orthorhombic tridymite (O<sub>2</sub>Si) [C222<sub>1</sub>], -1% uniaxial strain along [010] | LDA | atomic volume: 12.8 Å³ per atom [observed: unstrained O2Si (C2221): volume = 15.08 Å³/atom (diffraction)]
Ba<sub>2</sub>Ni<sub>3</sub>O<sub>7</sub>Sc [Pmmm], at 8 GPa | GGA-PBE | atomic volume: 12.0 Å³ per atom
CoPt<sub>2</sub>Si<sub>4</sub>Ti [Pm], +0.75% uniaxial strain along [010] | MACE-MPA-0 (machine-learned potential) | atomic volume: 14.5 Å³ per atom
AlN<sub>3</sub>Sc<sub>2</sub> [I4/mmm] | SevenNet-l3i5 (machine-learned potential) | atomic volume: 10.7 Å³ per atom
In2BAlN4 [I-4], -2% biaxial strain in the (001) plane | PBE+D4 | atomic volume: 11.0 Å³ per atom
GeNa<sub>4</sub>O<sub>3</sub> [Cc] | GGA-PBEsol | atomic volume: 15.4 Å³ per atom
rock-salt AsY | optB88-vdW | atomic volume: 24.7 Å³ per atom [observed: volume = 24.21 Å³/atom (diffraction)]
cubic Laves phase Mo<sub>2</sub>Zr | r²SCAN | atomic volume: 18.3 Å³ per atom [observed: volume = 17.92 Å³/atom (diffraction)]
Al<sub>3</sub>GaTe<sub>4</sub> [I422], at 6 GPa | LDA | atomic volume: 23.1 Å³ per atom
N<sub>8</sub>Ti<sub>7</sub>Zr [C2/m] | GFN1-xTB (tight binding) | atomic volume: 9.2 Å³ per atom
wurtzite OZn [P6<sub>3</sub>mc] | GGA-PBE | atomic volume: 12.3 Å³ per atom [observed: volume = 11.90 Å³/atom (293 K, diffraction)]
Sr2MgWO6 [P4/mcc] | PET-MAD-S 1.6 (machine-learned potential) | atomic volume: 12.5 Å³ per atom
NiCoB2 [P21/m] | GGA-PBEsol | atomic volume: 7.7 Å³ per atom
AsCa<sub>3</sub>Sb [Pm-3m], -2.4% uniaxial strain along [110] | PET-OMat-S (machine-learned potential) | atomic volume: 32.9 Å³ per atom
CoIn<sub>2</sub>Mn [Fm-3m], at 3 GPa | PET-OMat-S (machine-learned potential) | atomic volume: 15.3 Å³ per atom
Fe6CoNi5 [P4/mmm] | MACE-MPA-0 (machine-learned potential) | atomic volume: 11.4 Å³ per atom
AsNO<sub>2</sub>Sr [P4/mmm] | LDA | atomic volume: 11.4 Å³ per atom
CoH<sub>3</sub>Sn [Cmcm] | PBE+D3(BJ) | atomic volume: 10.0 Å³ per atom
O<sub>6</sub>Pb<sub>2</sub>TiZr [P4mm] | PET-MAD-S 1.6 (machine-learned potential) | atomic volume: 13.6 Å³ per atom
Mg2ZnO3 [Pmmm], at 6 GPa | rigid-ion Morse (force field) | atomic volume: 9.1 Å³ per atom
GaIn<sub>3</sub>O<sub>8</sub>Zn<sub>2</sub> [Cm] | SevenNet-l3i5 (machine-learned potential) | atomic volume: 12.8 Å³ per atom
AgCuPt [P3m1] | GGA-PBEsol | atomic volume: 14.4 Å³ per atom
BeLa<sub>2</sub>Sb<sub>2</sub>Te [P-6m2], at 3 GPa | PET-OMAD-S (machine-learned potential) | atomic volume: 34.7 Å³ per atom
MoN<sub>3</sub>NbTi [Amm2], -0.8% biaxial strain in the (001) plane | LDA | atomic volume: 9.7 Å³ per atom
Cr<sub>3</sub>Li<sub>2</sub>O<sub>8</sub>Te [R-3m] | PET-OMat-S (machine-learned potential) | atomic volume: 11.4 Å³ per atom
HfO<sub>4</sub>Sn [P-4m2] | optB88-vdW | atomic volume: 11.7 Å³ per atom
WZ AlAs | r²SCAN | atomic volume: 22.9 Å³ per atom [observed: AlAs (F-43m): volume = 22.67 Å³/atom (diffraction)]
Pb2NbZrO6 [P4/mmm] | GGA-PBE | atomic volume: 14.2 Å³ per atom
O<sub>5</sub>TaV [P2<sub>1</sub>/m] | PET-OMAD-S+D3(BJ) (machine-learned potential) | atomic volume: 11.4 Å³ per atom [observed: O5TaV (Pnma): volume = 16.19 Å³/atom (diffraction)]
orthorhombic Ba2SiO4 [Pnma], -0.75% biaxial strain in the (010) plane | rigid-ion Morse (force field) | atomic volume: 16.3 Å³ per atom [observed: unstrained Ba2SiO4 (Pnma): volume = 15.84 Å³/atom (diffraction)]
PbS<sub>2</sub>Zn [R3m] | GGA-PBEsol | atomic volume: 25.4 Å³ per atom
SiSn [Imm2] | GFN1-xTB (tight binding) | atomic volume: 27.0 Å³ per atom